{"formula": "WIr5", "sg": "Cmmm", "xc": "PET-OMAD-S (machine-learned potential)", "atomic volume [Å^3/atom]": 14.3}
{"formula": "zincblende aluminium antimonide", "case": "uniaxial strain ∥ [111]: -3%", "xc": "PET-OMat-S (machine-learned potential)", "atomic volume [Å^3/atom]": 29.7, "measured": "unstrained AlSb (F-43m): volume 28.86 Å³/atom (diffraction)"}
{"formula": "hexagonal Ni2GaSb", "sg": "P-6m2", "xc": "BLYP", "atomic volume [Å^3/atom]": 17.1}
{"formula": "PtSn4", "sg": "Ccce", "xc": "PET-MAD-S 1.6 (machine-learned potential)", "atomic volume [Å^3/atom]": 24.0, "measured": "volume 23.39 Å³/atom (diffraction)"}
{"formula": "tetragonal SrCa3S4", "sg": "P4/mmm", "case": "uniaxial strain ∥ [110]: +1.5%", "xc": "BEEF-vdW", "atomic volume [Å^3/atom]": 25.2}
{"formula": "In2Ga2S5Se", "sg": "C2", "case": "-3% uniaxial strain along [100]", "xc": "HSE06", "atomic volume [Å^3/atom]": 20.5}
{"formula": "tetragonal V3PdCu", "sg": "I4mm", "xc": "PBEsol", "atomic volume [Å^3/atom]": 12.9}
{"formula": "tetragonal Hf2WRu", "sg": "P4/mmm", "xc": "r2SCAN", "atomic volume [Å^3/atom]": 17.6}